At the HSE06 level, rhombohedral BiAlO3 (R3c) shows a calculated energy gap of 4.1 eV.
According to optB86b-vdW, In2GeSe4 (No. 15) has a volume per atom of 25 Å³/atom.
At the r2SCAN level, the (20-21) ZrTi3 surface (No. 194) shows a WF of 3.9 eV.
According to r2SCAN, HfCoGe2 (No. 55) has a magnetization M of 0.0 μB per atom.
According to PBEsol, CaTi2O4 (No. 63) has a ΔEf of -3.1 eV/atom.
At the r2SCAN level, beta-manganese dioxide (No. 136) shows a volume per atom of 9 Å³/atom. In experiments on it, the volume is 9.21 Å³/atom (diffraction).
According to PBEsol+DMFT at 600 K with a fixed double counting, paramagnetic, Ti3Tl (No. 139) has a gap in the paramagnetic DMFT spectral function of 0.0 eV, a mass renormalisation factor within DMFT of 1.30, a DMFT electronic specific heat coefficient per formula unit of 9.3 mJ/(mol K²), a highest DMFT-calculated instantaneous local moment along the quantization axis of 1.69 Bohr magnetons and a largest persistent on-site moment along one axis in the paramagnetic DMFT solution of 0.26 Bohr magnetons.
According to derived from r2SCAN and from AFQMC on cohesion (with the RPA's size correction), Mg3ZnS4 (No. 215) has an AFQMC cohesive energy density of 0.1727 eV/Å³.